Computed values

crystal, space group, system, theory, remark, result, experiment
Li2ThBi2, P-3m1, at 2 GPa, LDA (VWN), -, mean electron effective mass 0.33 electron masses, -
Ba3Si4, Immm, -, DFT-PBEsol, -, density of states within about 0.2 eV of the Fermi level 0.571 states/eV per atom, -
Th3P4-type Hf3N4, -, +3% biaxial strain in the (110) plane, DD-r2SCANH+SOC, -, calculated smallest direct gap 1.864 eV, "unstrained Hf3N4 (I-43d): band gap 1.8 eV (at an unstated temperature, by x-ray absorption and emission)"
Ge2Te5, C2/m, -, DFT-PBEsol, -, formation energy 0.00 eV per atom, -
Ga2STe2, R-3m, -, rev-vdW-DF2, -, density of states within about 0.2 eV of the Fermi level 0.411 states/eV per atom, -
UCr2, Fd-3m, -, PET-OMat-S (machine-learned potential), without LO-TO splitting, highest zone-center phonon frequency 356 cm⁻¹, -
PbCd4S3Se2, C2/m, -, PET-OMAD-S (machine-learned potential), -, volume 21.9 Å³ per atom, -
In6WO12, R-3, +3.6% shear strain between [1-100] and [0001], DFT-r2SCAN, -, mean distance to the nearest neighbour 2.024 Å; shortest distance from W to its first shell of neighbours 1.924 Å; longest distance from W to its first shell of neighbours 1.944 Å, -
Ba2Au6Tl5Pb, Pm, -, DFT-r2SCAN, -, mean distance from the Pb site to its 4 nearest neighbours 2.920 Å, -
Cl, Cmce, at 1.5 GPa, HSE06+D3, -, calculated smallest direct gap 4.290 eV, -
ZnGeP2, Aem2, -, DFT-HSE06, -, density 4.119 g/cm³; mean distance to the nearest neighbour 2.314 Å; lattice constant a 7.731 Å; lattice constant b 7.721 Å; lattice constant c 10.80 Å, "ZnGeP2 (chalcopyrite, I-42d): density 4.17 g/cm³"
CuGaSiSe4, Aem2, -, DFT-HSE06, -, calculated band gap 1.42 eV, -
zinc-blende BeS, -, +1.5% biaxial strain in the (111) plane, DFT-r2SCAN, -, volume 14.8 Å³ per atom, -
ScIrFeB2, I-4m2, -, DFT-HSE06, -, net magnetic moment 0.50 μB per atom, -
Y3Co4As4, Immm, -, DFT-HSE06, -, density of states within about 0.4 eV of the Fermi level 0.303 states/eV per atom, -
Pd9CuSn2, P4/mmm, +1% uniaxial strain along [110], DFT-PBEsol, -, calculated band gap 0.00 eV, -
LiAgC2, P-6m2, -3% biaxial strain in the (0001) plane, HSE12, -, mean electron effective mass 0.33 electron masses, -
MgVO3, Cmcm, +1.6% biaxial strain in the (100) plane, TASK, -, net magnetic moment 0.20 μB per atom, -
Ga2SnTe, I-42d, "+3% uniaxial strain along [100], other dimensions held", MS2, -, calculated band gap 0.00 eV, -
CdHfPd2, Fm-3m, -, SevenNet-0 (machine-learned potential), without LO-TO splitting, highest zone-center phonon frequency 128 cm⁻¹, -
HfZrTaS6, Cm, -, vdW-DF-C09, -, density of states within about 0.2 eV of the Fermi level 0.337 states/eV per atom, -
Ga7AlP4Sb4, R3m, -, SevenNet-l3i5 (machine-learned potential), -, bulk modulus 55 GPa, -
Rb2PdH6, Fm-3m, -, QSGW, -, calculated band gap 6.55 eV, -
Mg2Fe3Ga, R-3m, -, DFT (LDA), -, calculated band gap 0.00 eV, -